Computed values

Pt-In compound PtIn₂ [Fm-3m]
functional: GGA-PBE
mean atomic volume: 23 Å3/atom
expt.: volume = 21.37 Å³/atom (diffraction)

beta-quartz GeO2 [P6222]
functional: GGA-PBE
remark: without LO-TO splitting
highest phonon wavenumber at q = 0 (without LO–TO splitting): 938 cm^-1
expt.: GeO2 (rutile-type, P42/mnm): highest zone-centre phonon = 873 cm⁻¹ (300 K, micro-Raman spectroscopy)

ZrPt₃Se₈ (zirconium platinum selenide) [P2/m]
functional: LDA
density of states N(E) averaged over approximately EF ± 0.4 eV: 0.283 states/eV per atom

Li-Ag-In compound Li₂AgIn [F-43m]
functional: GGA-PBEsol
unit-cell parameter a: 6.483 angstrom
ρ: 5.768 g/cm³
average nearest-neighbor distance ⟨dNN⟩: 2.807 angstrom
expt.: a = 6.572 Å (diffraction)